Cu2ZnGa (Pmn21), NSP calculation
functional: r2SCAN
ρ_calc: 8.51 g/cm3
E_coh per atom: 3.12 eV atom⁻¹
DOS at the Fermi level: 0.228 per eV per atom

KZnGaP2 (I-4m2)
functional: r2SCAN
heat of formation: -0.5 eV atom⁻¹

InAlSn (P63/mmc)
functional: r2SCAN
calculated band-gap energy: 0.0 eV

CaAuAs (P63/mmc)
functional: r²SCAN+rVV10
volume: 22 A^3/atom

Ni2PdSnO5 (Pm)
functional: r²SCAN+U+rVV10
maximum local moment m_max: 1.66 Bohr magnetons
magnetization: 0.01 T
modulus of the electron spin polarization P(EF): 7 %
energy advantage of parallel spin alignment over the best alternative arrangement: -82 meV per magnetic atom

YBiCoO6 (P21/c)
functional: r²SCAN+U+rVV10
maximum local moment m_max: 2.99 Bohr magnetons
magnetization: 0.00 T
energy advantage of parallel spin alignment over the best alternative arrangement: -66 meV per magnetic atom

manganese bismuth telluride (R-3m)
functional: r²SCAN+rVV10
volume: 32 A^3/atom
measured: volume 31.69 Å³/atom (diffraction)

Cu2ZnNiO5 (R-3m)
functional: r²SCAN+U
heat of formation: -1.0 eV atom⁻¹

B46C13 (P1)
functional: diffusion Monte Carlo on cohesion (with LDA's fixed nodes, against r²SCAN)
ΔE_coh (DMC − DFT): -0.14 eV atom⁻¹

FePd2Sb2 (P-6m2)
functional: r2SCAN
heat of formation: -0.1 eV atom⁻¹

(11-20) potassium tetraselenoantimonate surface (R3c)
functional: r²SCAN+rVV10
surface energy per unit area: 0.3 J/m²

YPaO4 (I41/amd)
functional: r2SCAN
bulk modulus B0: 210 GPa

Li2Cr2B4O9(OH)3 (Pc)
functional: r²SCAN+U
ρ_calc: 3.50 g/cm3
ΔE vs. competing phases: 73 meV atom⁻¹

Ca2Cu5Co4AuGe4O24 (Fddd)
functional: HSE06
calculated band-gap energy: 1.5 eV

cesium hexafluorophosphate (F-43m)
functional: r2SCAN
shear modulus G: 1 GPa
Young modulus: 4 GPa

Li3WO4(OH) (P-1), (010) face
functional: r2SCAN
surface energy per unit area: 0.4 J/m²

Cu2ZnGe2 (P-3m1)
functional: r2SCAN
heat of formation: 0.1 eV atom⁻¹

Cr3TeSe2 (P63/mmc)
functional: r²SCAN+rVV10
magnetization M: 2.0 μ_B/atom

AlB2-type MnB2 (P6/mmm)
functional: r2SCAN
magnetization M: 0.0 μ_B/atom
measured: saturation moment per atom 0.19 μB (per Mn atom, corrected for Mn3B4 impurity)

(10-10) ZrTi3Cr2Mn6 surface (P3m1)
functional: r2SCAN
surface energy per unit area: 2.0 J/m²

Zr2Fe2In (Cmmm)
functional: r2SCAN
bulk modulus B0: 107 GPa

CrHfTe (P4/nmm)
functional: r²SCAN+rVV10
heat of formation: -0.1 eV atom⁻¹

LaPt (P63/mmc)
functional: r2SCAN
volume: 27 A^3/atom

BaMoS3 (P21/m)
functional: r2SCAN
heat of formation: -1.5 eV atom⁻¹